Simulation summary

formula	space group	system	method	remark	result	lab value
Zr2PdZn	P4/mmm	-	HSE06	doubtful: it includes the strain energy of another functional's geometry	ΔE_f -0.5 eV atom⁻¹	-
Ti5AgAl4	P4/mmm	-	PBEsol	without LO-TO splitting	maximum zone-center phonon frequency (no LO-TO splitting) 323 cm⁻¹	-
KLiCu2Br4	I222	-	r²SCAN	-	cell volume per atom 28 Å³ per atom	-
LiRhF4	Cmmm	+2.4% [010] uniaxial strain	PBEsol	without LO-TO splitting	maximum zone-center phonon frequency (no LO-TO splitting) 561 cm⁻¹	-
MgCdSi2P4	I-4	-2.4% isotropic strain within the (001) plane	LDA	-	calculated minimum direct band gap 1.578 eV	-
SnPtS4	P3m1	superlattice with a 2 + 2 repeat	r²SCAN+D3(BJ)	-	ΔE_f -0.5 eV atom⁻¹	-
orthorhombic Ta3N5	-	+0.75% isotropic strain within the (010) plane	r²SCAN	without LO-TO splitting	maximum zone-center phonon frequency (no LO-TO splitting) 891 cm⁻¹	Ta3N5 (orthorhombic Ta3N5, Cmcm): highest zone-centre phonon = 910 cm⁻¹ (film, 300 K, Raman spectroscopy)
WC-type VN	P-6m2	-	PBEsol+DMFT	-	largest long-lived d-shell local moment in the paramagnetic state 0.000 μ_B; largest equal-time local magnetic moment of any d shell 1.666 μ_B; quasiparticle mass enhancement 1.233	-
Sr2Fe2OS2Cl2	I4/mmm	-1% uniaxial strain along [001]	r²SCAN	-	calculated E_g 0.0 eV	-
ZrZnSi	P-6m2	-	PBEsol	-	density of states N(E) averaged over approximately E_F ± 0.2 eV 0.157 states/eV per atom; avg. Fermi velocity v_F 4.448 10⁵ m/s; isotropically averaged Drude plasma energy 2.475 eV; ω_p (basal plane) 2.400 eV; Drude ħω_p (c-axis component) 2.618 eV; bulk resistivity × MFP, directional mean 41.54 10⁻¹⁶ Ω m²	-
GaPbO3	P-31m	-	r²SCAN	doubtful: the gap is so narrow that the bands may be crossed or inverted	calculated minimum direct band gap 0.279 eV	-
InAl3Sb4	I-42m	+2% biaxial strain in the (100) plane	PBEsol	-	calculated minimum direct band gap 0.734 eV	-
AuIn2Sn2Sb	R-3m	-	HSE06	doubtful: it includes the strain energy of another functional's geometry	ΔE_f 0.0 eV atom⁻¹	-
In7P2As3Sb2	R3m	uniaxially strained by -2.25% along [1-100], zero transverse strain	HSE06	-	calculated E_g 0.0 eV	-
Y2BiO2	I4/mmm	-	PBEsol+SOC	-	density of states N(E) averaged over approximately E_F ± 0.2 eV 0.130 states/eV per atom	-
Cs6OPo2	P-3m1	-	r²SCAN	-	cell volume per atom 45 Å³ per atom	-
Zn4SeTe3	P3m1	-	r²SCAN	-	ΔE_f -0.6 eV atom⁻¹	-
CdZn3SSe3	P3m1	-	HSE06	-	calculated minimum direct band gap 1.870 eV	-
CsRb3Pt2H4	Amm2	-	HSE06	-	calculated density 5.259 g/cc; average nearest-neighbor distance ⟨d_NN⟩ 2.214 Å; lattice parameter along the a axis 6.199 Å; b-axis lattice constant 6.207 Å; lattice parameter c 12.86 Å; average distance from Rb to its 5 nearest neighbors 3.091 Å	-
wurtzite InAs	P63mc	-3% biaxial strain in the (0001) plane	PET-OMAD-S (machine-learned potential)	-	average κ_L at 300 K 16.50 W/mK; lattice thermal conductivity perpendicular to the c axis at 300 K 15.28 W/mK; c-axis component of the lattice thermal conductivity tensor at 300 K 18.95 W/mK; average κ_L at 300 K (isotopically pure) 16.52 W/mK	InAs (P63mc): thermal conductivity = 14 W/(m K) (nanostructure, 70 nm, along c, 295 K, 3-omega on suspended single nanowires)
Mg4HgSeTe4	I-4	-	MACE-MPA-0 (machine-learned potential)	-	ΔE_f -0.8 eV atom⁻¹	-
TiPt2	Cmcm	-	r²SCAN	-	calculated E_g 0.0 eV	-
CsMgAgS2	Cmme	-1.5% isotropic strain within the (010) plane	PET-OMAD-S+D3(BJ) (machine-learned potential)	-	cell volume per atom 24 Å³ per atom	-
Zr3Ti3Ge2P	P-62m	-	vdW-DF3-opt2	-	density of states N(E) averaged over approximately E_F ± 0.2 eV 0.366 states/eV per atom	-
Ca6HfSe2S6	Fm-3m	-	r²SCAN	-	direction-averaged hole mass m_h (harmonic mean) 0.636 m_e; largest normal-mode wavenumber at the simulation cell's Brillouin-zone center 305.0 cm⁻¹; energy of mixing ΔE_mix (reference states: Ca6HfS8 and Ca6HfSe8, both in space group Fm-3m) 13.10 meV per atom	-
PdAu2Zn2	R-3m	at 1.5 GPa	SevenNet-0 (machine-learned potential)	-	frequency of the lowest Γ-point optical mode (negative values denote imaginary frequencies) 60.78 cm⁻¹	-
Cr3Ge	Pm-3n	-2% biaxial strain in the (001) plane	MS2	-	density of states N(E) averaged over approximately E_F ± 0.2 eV 0.709 states/eV per atom; energy difference ΔE with respect to the unstrained lattice 16.77 meV per atom; mean in-plane stress (negative in compression) -12.06 GPa	-
BeZnO2	I-42d	-	HSE06	-	calculated E_g 4.6 eV	-
NbOsAs	F-43m	-	HSE12	-	cell volume per atom 17 Å³ per atom	-
MgScTiCSn	Pmmm	+2.25% uniaxial strain along [010]	MACE-MPA-0 (machine-learned potential)	-	frequency of the lowest Γ-point optical mode (negative values denote imaginary frequencies) 99.81 cm⁻¹	-
Pt5AuIn2	I4/mmm	-	HSE06	doubtful: the average over energy may be far from the value at the Fermi level itself, and can even change the other way	density of states N(E) averaged over approximately E_F ± 0.2 eV 0.399 states/eV per atom	-
TiO	P-6m2	-	r²SCAN+rVV10	-	density of states N(E) averaged over approximately E_F ± 0.2 eV 0.029 states/eV per atom	-